Computed values

ordered Pb2SnS1.5Se1.5 (Cm); PET-OMAD-S (machine-learned potential) (remark: without LO-TO splitting); highest zone-center phonon frequency: 205 cm-1
BaSrPdAg3Ga4 (I212121), +1.5% uniaxial strain along [001]; PBEsol; density of states within about 0.4 eV of the Fermi level: 0.540 states/eV per atom; energy relative to the unstrained cell: 0.364 meV/atom; uniaxial stress, positive in tension: 0.505 GPa
SnSeTe (C2/m); rVV10; formation energy: -0.18 eV/atom
BaPd5 (F-43m); PET-OMat-S (machine-learned potential); lowest optical phonon at the zone centre (negative if imaginary): 23.20 cm⁻¹
Ti9Al3C2N (P-3m1), biaxially strained by -1.2% in the (10-10) plane; rMS-RPBEl; density of states within about 0.4 eV of the Fermi level: 0.744 states/eV per atom
lead(II) carbonate (PbCO3) (Pmmn); TASK (remark: doubtful); hole mass (harmonic mean over directions): 2.817 m_e
LaZnPS (R-3m); PET-MAD-S 1.6 (machine-learned potential) (remark: without LO-TO splitting); highest zone-center phonon frequency: 284 cm-1
Mn-Ga compound Mn2Ga5 (P4/mbm), biaxially strained by -3% in the (001) plane; r2SCAN; lattice constant a: 8.535 Å; lattice constant c: 2.724 Å; density: 7.673 g/cm³; mean distance to the nearest neighbour: 2.566 Å; shortest distance from Mn to its first shell of neighbours: 2.561 Å; longest distance from Mn to its first shell of neighbours: 2.724 Å; vs experiment: unstrained Mn2Ga5 (P4/mbm): a = 8.859, c = 2.709 Å (293 K, diffraction)